With BEEF-vdW, we obtain for rhombohedral ordered LiGaS₁.₅Se₀.₅ (R3m) a volume of 21.4 Å³ per atom.

Calculations on InGaP2 (R3m) with GFN1-xTB (tight binding) yield a volume of 24.1 Å³ per atom.

Calculations on tetragonal AgPbSeF (P4/nmm) with r2SCAN+rVV10+SOC yield a volume of 19.8 Å³ per atom.

As measured, GaP (F-43m) has a volume of 20.24 Å³/atom (diffraction). With r²SCAN, we obtain for tetragonal gallium phosphide GaP (I4mm) a volume of 18.0 Å³ per atom.

With rVV10, we obtain for monoclinic ordered GeS₀.₅Se₁.₅ (Cm) a volume of 28.6 Å³ per atom.

With r2SCAN-L, we obtain for trigonal V-Os compound V₂Os (P-3m1) a volume of 13.5 Å³ per atom.

Calculations on tetragonal Zr-Mo-Zn compound ZrMoZn₆ (P4/mmm) with BEEF-vdW yield a volume of 16.2 Å³ per atom.

With PET-OMat-S (machine-learned potential), we obtain for rhombohedral Mo₂Si₃C₅ (R3m) ((0001)-plane biaxial strain: -1%) a volume of 11.2 Å³ per atom.

Experiment gives ScCuS2 (P3m1) a volume of 18.40 Å³/atom (diffraction). Calculations on trigonal scandium copper sulfide ScCuS₂ (P3m1) with HISS+SOC yield a volume of 18.4 Å³ per atom.

Calculations on tetragonal Ti-Cd-Ga compound TiCdGa₂ (P4/mmm) with HSE yield a volume of 16.8 Å³ per atom.

Experimentally, unstrained MnPtF6 (R-3) has a volume of 13.30 Å³/atom (diffraction). With HISS, we obtain for rhombohedral manganese platinum fluoride MnPtF₆ (R-3) (uniaxial [11-20] strain of +1%) a volume of 14.4 Å³ per atom.

With PET-OMAD-S (machine-learned potential), we obtain for monoclinic tantalum carbide Ta₆C₅ (C2/m) a volume of 11.8 Å³ per atom.

Measurements on SnO2 (P42/mnm) find a volume of 11.92 Å³/atom (diffraction). With HISS, we obtain for α-PbO2-type SnO2 (Pbcn) a volume of 11.6 Å³ per atom.

Calculations on tetragonal ordered MgS₀.₂₅Se₀.₇₅ (I-42m) with GGA-PBEsol yield a volume of 25.2 Å³ per atom.

In experiments on ZnWO4 (P2/c), the volume is 11.03 Å³/atom (diffraction). With r²SCAN, we obtain for ZnWO4 (P2/c) a volume of 11.0 Å³ per atom.

With r²SCAN, we obtain for orthorhombic Ge₃S₂Se (Cmcm) a volume of 21.4 Å³ per atom.

Calculations on hexagonal Ca-Y-Pt-Ga compound CaYPt₄Ga₂ (P-6m2) with r²SCAN yield a volume of 18.9 Å³ per atom.

With r²SCAN, we obtain for orthorhombic barium calcium sulfide Ba₂CaS₃ (Immm) a volume of 29.8 Å³ per atom.

Calculations on hexagonal Ni-Co-Pd compound Ni₂Co₃Pd (P-6m2) ((11-20)-plane biaxial strain: -0.5%) with EAM (force field) yield a volume of 11.8 Å³ per atom.

With GGA-PBEsol, we obtain for alpha-NaFeO2-type SrHfN₂ ((0001)-plane biaxial strain: -2%) a volume of 13.6 Å³ per atom.

With r²SCAN, we obtain for trigonal ordered Ga₀.₅Al₂.₅N₂P (P3m1) a volume of 13.3 Å³ per atom.

Calculations on Cd2BiSbO6 (R-3) with HSE yield a volume of 13.7 Å³ per atom.

Calculations on tetragonal Rh-In-Sn compound Rh₂InSn (P4/mmm) with GGA-PBEsol yield a volume of 16.5 Å³ per atom.

With r²SCAN, we obtain for tetragonal Si₅C₃ (I-42m) (uniaxial [001] strain of +1.5%) a volume of 12.5 Å³ per atom.

With BEEF-vdW, we obtain for rhombohedral Pd-Au-Sn compound PdAu₂Sn₄ (R-3m) a volume of 24.7 Å³ per atom.

Calculations on Ta4GaC2P (P-6m2) with HSEsol yield a volume of 13.5 Å³ per atom.

Calculations on trigonal ordered Cd₀.₇₅Mg₀.₂₅Se₀.₇₅Te₀.₂₅ (P3m1) with LDA yield a volume of 28.4 Å³ per atom.

Calculations on orthorhombic Hf-Pb compound Hf₂Pb (Cmcm) with GGA-PBEsol yield a volume of 21.8 Å³ per atom.

With LDA, we obtain for rhombohedral Hf-W compound Hf₂W₃ (R-3m) a volume of 16.9 Å³ per atom.

Calculations on tetragonal iron aluminum silicide Fe₄Al₃Si (P4/mmm) with r²SCAN (remark: doubtful: it relaxed to a cell whose proportions differ from the given one's by over 8%) yield a volume of 11.8 Å³ per atom.

Calculations on ZrTiTe4 (P2/m) (-2% uniaxial strain along [001]) with r2SCAN+D3(BJ) yield a volume of 28.5 Å³ per atom.

Calculations on rhombohedral zirconium selenide ZrSe₂ (R-3m) with rev-vdW-DF2 yield a volume of 26.2 Å³ per atom.